Simulation summary

Formula	Symmetry	Case	Functional	Remark	Result	observed
orthorhombic ordered TiNiGe0.5Si0.5	Pmn21	-	revPBE	-	density of states N(E) averaged over approximately EF ± 0.4 eV 0.528 states/eV per atom	-
monoclinic MgSc2GeO6	P21/c	F-for-O substitution (F(O)) (site 1 of 3), site fraction 1/24	PBEsol	-	calculated largest eigenvalue gap in the neighborhood of the Fermi level 3.324 eV; calculated ε(lowest unoccupied) − ε(highest occupied) 0.337 eV	-
tetragonal ThAu2Al2	P4/nmm	-	optB86b-vdW	-	density of states N(E) averaged over approximately EF ± 0.4 eV 0.427 states/eV per atom	-
monoclinic MgPb3I8	P2/m	-	PBE+D3(BJ)	-	orientationally averaged effective hole mass (harmonic average) 1.015 m0	-
rhombohedral AgAl	R-3m	(10-11) surface, 10.2 Å thick film	r²SCAN	-	WF 4.00 eV	-
tetragonal LaAlO3	I4/mcm	neutral La on the Al site (La(Al)), supercell of 40 atoms	PBE	-	average outward displacement of the defect's nearest neighbors 0.258 Å; largest host-atom relaxation distance 0.442 Å	-
SrCa3O4	R-3m	-	PBE	-	orientationally averaged effective hole mass (harmonic average) 0.827 m0	-
Co4SiGe3	R3	-	PBE	-	lattice parameter along the a axis 6.512 Å; c 7.904 Å	-
monoclinic SrTa2NbC6	Cm	-	PBE	-	volume per atom 12.6 Å^3/atom	-
CoTa2O6	P42/mnm	(001) surface, 18.0 Å film	HSE06	-	maximum local spin moment 2.725 Bohr magnetons	-
trigonal NiCuAl	P3m1	-	EAM (force field)	doubtful: it relaxed to a cell whose proportions differ from the given one's by over 8%; without LO-TO splitting	highest phonon wavenumber at q = 0 (without LO–TO splitting) 250 cm⁻¹	-
orthorhombic ordered In0.5Al0.5P	Pmn21	-	HSE06	-	calculated Eg (direct) 2.294 eV	In0.5Al0.5P (alloy, F-43m): smallest direct gap = 2.69 eV (film, 5 K)
trigonal LuGaO3	P3m1	Zr-for-Lu substitution (Zr(Lu)), -3.6% biaxial strain in the (0001) plane (indexed on the ordered cell), 25% Zr doping	PBEsol	doubtful	net spin magnetization integrated over the cell 0.112 Bohr magnetons; maximum local spin moment 0.008 Bohr magnetons	-
trigonal HfZrCN	P3m1	-	PBE	-	C33 529.2 GPa; C44 106.3 GPa	-
orthorhombic ordered Cd0.5Zn0.5O	Pmn21	(100) surface, 10.2 Å thick film	PBE+U	-	E_vac − E_CBM 4.98 eV	-
monoclinic BaMoAsPO8	Cm	-	MS2	-	calculated band gap Eg 0.00 eV	-
trigonal ScGe2SbS5	P3m1	-	rev-vdW-DF2	-	volume per atom 21.4 Å^3/atom	-
rhombohedral ordered In0.5Al1.5O3	R3	Zn-for-In substitution (Zn(In)), site fraction 1/4	PBE	-	substitution energy E_sub 1.83 eV	-
hexagonal SrPtAs	P63/mmc	(11-20) surface, 4.3 Å thick film	PW91	-	density of states N(E) averaged over approximately EF ± 0.4 eV 0.603 states/eV per atom	-
AlCu	-	(001) thin film, film thickness ~13 Å, plane indexed on the ordered lattice, Ag replacing the outermost Cu atoms	PBE+D3(BJ)	-	density of states N(E) averaged over approximately EF ± 0.2 eV 0.296 states/eV per atom	-
Mg2AsBr	P-6m2	-	AM05	-	calculated band gap Eg 0.50 eV	-
GeSSe	P3m1	sheet, 1 layer	PBE+D3(BJ)	-	mean nearest-neighbor separation 2.479 Å; thickness d from the bottommost to the topmost atom 2.910 Å; lattice parameter along the a axis 3.506 Å	-
epsilon-FeSi	P213	neutral Fe vacancy (V(Fe)), 32-atom supercell, Si-rich conditions	PBEsol	-	energy of formation 0.16 eV	-
Ba3GaN3	-	(0001) thin film, film thickness ~8 Å, plane indexed on the ordered lattice, Al replacing the outermost Ga atoms	PBEsol	-	calculated Eg (direct) 0.761 eV	-